Computed values

MoTe₄W, sheet
functional: PBE
average nearest-neighbor distance: 2.737 Å
height difference Δz between the highest and lowest atoms: 3.625 Å
a: 3.556 Å
lattice parameter b: 6.161 Å
mean distance d_avg of the 3 nearest atoms from the Te site: 2.738 Å

beta-InSe, (0001) biaxial strain, ε = -4.5%
functional: GW (G₀W₀@PBE)
calculated energy gap: 1.8 eV
expt.: unstrained InSe (P63/mmc): band gap 1.27 eV (300 K, optical absorption)